At the r²SCAN level, Li4NH (space group I41/a) (+2% biaxial strain in the (100) plane) shows a hole mass (harmonic mean over directions) of 2.494 m_e, an energy relative to the unstrained cell of 2.154 meV/atom and a mean in-plane stress, positive in tension of 1.937 GPa.

At the PBEsol+D3 level, In2GaAlO6 (space group P-6m2) shows a formation energy of -2.14 eV per atom.

At the PBE+D3 level, wurtzite indium antimonide (space group P63mc) (uniaxially strained by +2.4% along [1-100], zero transverse strain) shows a computed band gap of 0.00 eV. Experimentally, unstrained InSb (zinc blende, F-43m) has a band gap of 0.17 eV (300 K, FTIR transmittance).

According to rev-vdW-DF2, C1 Si1 Sn2 (space group P-6m2) has a computed band gap of 0.00 eV.

According to GW (G0W0@PBEsol), Hf1 O8 Si2 Ti1 (space group I-4m2) ((001) biaxial strain, ε = +2.4%) has a computed smallest direct gap of 4.378 eV.

At the PBE level, ordered In0.75Ga0.25P (space group Cm) shows a shortest distance from In to its first shell of neighbours of 2.533 Å and a longest distance from In to its first shell of neighbours of 2.601 Å.

According to PBEsol, Cu1 Fe1 (space group I41/amd) has a net magnetic moment of 1.24 μB per atom. Measurements on Cu1 Fe1 (alloy, Fm-3m) find a saturation moment per atom of 1.162 μB (0 K, saturation magnetization).

At the LDA level, strontium titanate (space group Amm2) (remark: doubtful) shows a formation energy of -3.59 eV per atom. Measurements on SrTiO3 (Pm-3m) find a formation enthalpy of -398.9 kcal/mol.

At the PBEsol level, Pd1 Pt1 Si2 (space group Pmc21) (constrained to the PdNiSi2 lattice) shows a density of states within about 0.2 eV of the Fermi level of 0.229 states/eV per atom.

At the PBE+D3(BJ) level, Cd2 S3 Se1 Zn2 (space group P3m1) shows a volume of 22.7 Å³ per atom.

At the r²SCAN level, Cd1 Cu2 O4 Sn1 (space group P-3m1) (at 16 GPa) shows a density of states within about 0.2 eV of the Fermi level of 0.285 states/eV per atom, a spin polarisation near the Fermi level of -63.86 % and a largest spin moment on one atom of 0.187 μB.

At the PBE level, Ag1 In1 (space group Cmmm) shows a volume of 21.9 Å³ per atom.

According to r²SCAN, Cs2 F6 Pd1 (space group Fm-3m) (under uniaxial strain of +1% in the [111] direction) has a lattice constant a of 8.996 Å, a density of 4.436 g/cm³, a mean distance to the nearest neighbour of 2.205 Å, a shortest distance from Pd to its first shell of neighbours of 1.925 Å, a longest distance from Pd to its first shell of neighbours of 1.925 Å and a mean transverse strain of -0.302 %. Experiment gives unstrained Cs2 F6 Pd1 (cubic, Fm-3m) a = 9.01 Å.

According to PBEsol, Ge1 Ir1 Ru1 (space group P63/mmc) has a formation energy of 0.01 eV per atom.

According to Stillinger-Weber (force field), Hg4 S1 Se2 Te1 (space group P3m1) has a shear modulus (Hill average) of 17.22 GPa, a Young's modulus (Hill average) of 46.42 GPa, an elastic constant C11 of 72.56 GPa, an elastic constant C12 of 39.98 GPa, an elastic constant C13 of 37.76 GPa and an elastic constant C33 of 82.26 GPa.

At the PET-OMAD-S (machine-learned potential) level, Ge4 Ni1 Ru1 (space group R-3m) ((10-10) biaxial strain, ε = +2%) shows an energy relative to the unstrained cell of 3.917 meV/atom and a mean in-plane stress, positive in tension of 1.979 GPa.

According to PBE, C1 Ge3 Si3 Sn1 (space group Cm) (under uniaxial strain of +2.4% in the [001] direction) has a volume of 20.6 Å³ per atom.

According to PBE, Hf4 Ni3 P8 (space group P-4m2) has a density of states within about 0.4 eV of the Fermi level of 0.383 states/eV per atom.

At the PBEsol level, Ru2 Ta1 Ti1 (space group Fm-3m) shows a mean Fermi velocity of 3.517 10⁵ m/s.

At the PBE level, Co2 Fe1 Ni1 (space group P4/mmm) shows a density of states within about 0.2 eV of the Fermi level of 0.885 states/eV per atom, a mean Fermi velocity of 3.120 10⁵ m/s, a spin polarisation near the Fermi level of -58.85 % and a largest spin moment on one atom of 2.637 μB.

At the PBE level, Co1 Fe1 Li2 P2 (space group P-4m2) ((001) biaxial strain, ε = +0.5%) shows a volume of 13.2 Å³ per atom.

At the LDA level, a 2D sheet of Mo1 Re1 Se4 (uniaxial strain ε_yy = +0.8%, y in-plane and ⊥ shortest lattice vector) shows a density of states within about 0.2 eV of the Fermi level of 0.483 states/eV per atom.

At the r²SCAN level, Ge1 Si11 (space group C2) (+0.75% [100]/[010] shear strain) (remark: doubtful) shows a mean electron effective mass of 0.28 electron masses.

At the PBEsol level, Ni2MnGa (space group Fm-3m) shows a density of states within about 0.2 eV of the Fermi level of 0.672 states/eV per atom, a mean Fermi velocity of 4.164 10⁵ m/s, a spin polarisation near the Fermi level of -30.92 % and a largest spin moment on one atom of 3.261 μB. Experimentally, it has an ordered moment of 3.84 μB (L2_1 austenite, for Mn, neutron diffraction).

According to PBEsol, B1 In1 P1 Sb1 (space group R3m) (remark: doubtful) has a mean electronic relative permittivity of 13.71 and a long-wavelength refractive index (mean over directions) of 3.703.

At the PET-OMAD-S+D3(BJ) (machine-learned potential) level, ordered In0.375Sc0.625N (space group P3m1) shows an elastic constant C44 of 104.2 GPa, a Poisson's ratio (Hill average) of 0.320, a longitudinal speed of sound in a polycrystal of 6.869 km/s, a transverse speed of sound in a polycrystal of 3.533 km/s and an elastic Debye temperature of 495.4 K.

At the PBEsol level, 3C-gallium phosphide (+4.5% [110]/[001] shear strain) shows a hole mass (harmonic mean over directions) of 0.218 m_e, an energy relative to the unstrained cell of 8.613 meV/atom and a shear stress of 3.049 GPa. Measurements on unstrained GaP (F-43m) find a hole mass of 0.5 m_e (mean value).

At the PBE level, Ba1 Cl1 Cu2 P1 (space group I4mm) (remark: doubtful: the cell is unstable against strain in DFT) shows an elastic constant C11 of 58.11 GPa, an elastic constant C12 of 36.70 GPa, an elastic constant C13 of 3.86 GPa, an elastic constant C33 of 9.71 GPa and an elastic constant C44 of -20.18 GPa.

At the PBE level, Hf1 O6 Ru1 Sr2 (space group C2/m) shows a lattice constant a of 9.866 Å, a lattice constant b of 5.698 Å, a lattice constant c of 5.736 Å, a density of 6.959 g/cm³, a mean distance to the nearest neighbour of 2.124 Å and a β of the conventional cell of 125.4 °.

At the LDA level, Ba3 Bi1 Na1 O6 (space group R-3c) (under uniaxial strain of -2% in the [1-100] direction) shows a lattice constant c of 12.06 Å, a density of 6.741 g/cm³, a mean distance to the nearest neighbour of 2.279 Å, a shortest distance from Na to its first shell of neighbours of 2.443 Å, a longest distance from Na to its first shell of neighbours of 2.478 Å and a mean transverse strain of 0.631 %.

At the r²SCAN level, Co1 Ge3 Ni2 Si3 (space group I-4m2) shows a computed band gap of 0.00 eV.

According to r²SCAN, rhombohedral Sb (space group R-3m) (-2% biaxial strain in the (10-10) plane) (remark: doubtful) has a density of states within about 0.2 eV of the Fermi level of 0.065 states/eV per atom.